We ran DFT (PBEsol) on WCoGe (P-62m) and found that its total magnetic moment per atom is 0.2 μB per atom.
When the (110) surface of Ti4NiZn (P4/mmm) (8.4 Å film) is calculated with hybrid DFT (HSE06), the total magnetic moment per atom is 0.4 μB per atom.
We ran hybrid DFT (HSE06) on In2CrTeO8 (Cmmm) and found that its total magnetic moment per atom is 0.2 μB per atom.
We ran HSE06+D3(BJ) on HfZrVTe6 (R3) and found that its total magnetic moment per atom is 0.2 μB per atom.
When the (001) surface of Na2IrO4 (C2/m) (15.7 Å film) is calculated with vdW-DF-cx, the total magnetic moment per atom is 0.1 μB per atom.
We ran HISS on MnFe7 (100) (I4/mmm) (9.9 Å film) and found that its total magnetic moment per atom is 3.0 μB per atom.
When NaRuPb2O6 (P21/c) is calculated with DFT (PBEsol), the total magnetic moment per atom is 0.1 μB per atom.
We ran DFT (r2SCAN) on a (110) film of Fe4Ir (about 9 Å thick ({310} on the underlying cubic axes), with Ru for the outermost Fe) and found that its total magnetic moment per atom is 2.2 μB per atom.
We ran hybrid DFT (HSE06) on NiAu2 (001) (C2/m) (13.4 Å film) and found that its total magnetic moment per atom is 0.3 μB per atom.
When a (100)-oriented film of Pr2Pt2In (about 8 Å thick, with La for the outermost Pr) is calculated with DFT (PBEsol), the total magnetic moment per atom is 0.4 μB per atom.
We ran DFT (r2SCAN) on FeCu4SeS3 (Cm) and found that its total magnetic moment per atom is 0.4 μB per atom.
We ran r²SCAN+rVV10 on MnNiSe2 (10-10) (P-3m1) (12.6 Å film) and found that its total magnetic moment per atom is 1.6 μB per atom.
We ran DFT (r2SCAN) on SrVCoP2 (I-4m2) and found that its total magnetic moment per atom is 0.4 μB per atom.
When Li3UO4 (I4/mmm) is calculated with PBEsol+U+SOC, the total magnetic moment per atom is 0.1 μB per atom.
When CoPt2Cu4 (Immm) is calculated with DFT (PBEsol), the total magnetic moment per atom is 0.3 μB per atom.
When UCuPO (P4/nmm) is calculated with OFR2, the total magnetic moment per atom is 0.5 μB per atom.
We ran BLYP on L10 CoPt (P4/mmm) and found that its total magnetic moment per atom is 1.1 μB per atom. In the lab, CoPt (P4/mmm) shows a net moment of 1.2 μB/atom.
We ran r²SCAN+D3(BJ) on Ru2Ag3AuO10 (Pmm2) and found that its total magnetic moment per atom is 0.0 μB per atom.
When CrIr3 (311) (Pm-3m) (6.8 Å film) is calculated with DFT (PBEsol), the total magnetic moment per atom is 0.4 μB per atom.
When MgPt2Ni (100) (I4/mmm) (7.8 Å film) is calculated with hybrid DFT (HSE06), the total magnetic moment per atom is 0.4 μB per atom.
When Mn2Ga (Fmmm) is calculated with hybrid DFT (HSE06), the total magnetic moment per atom is 2.6 μB per atom. In experiments on Mn2Ga (D022, I4/mmm), the saturation moment per atom is 0.47 μB.
When a (101) film of LaRu2Sb2 (about 8 Å thick (on the ordered crystal's own axes), with As for the outermost Sb) is calculated with DFT (r2SCAN), the total magnetic moment per atom is 0.2 μB per atom.
We ran MS1 on a (0001)-oriented film of Ru2Co5 (about 14 Å thick ({111} on the underlying cubic axes)) and found that its total magnetic moment per atom is 1.3 μB per atom.
When GdGaO3 (C2/m) is calculated with DFT (PBEsol), the total magnetic moment per atom is 1.4 μB per atom.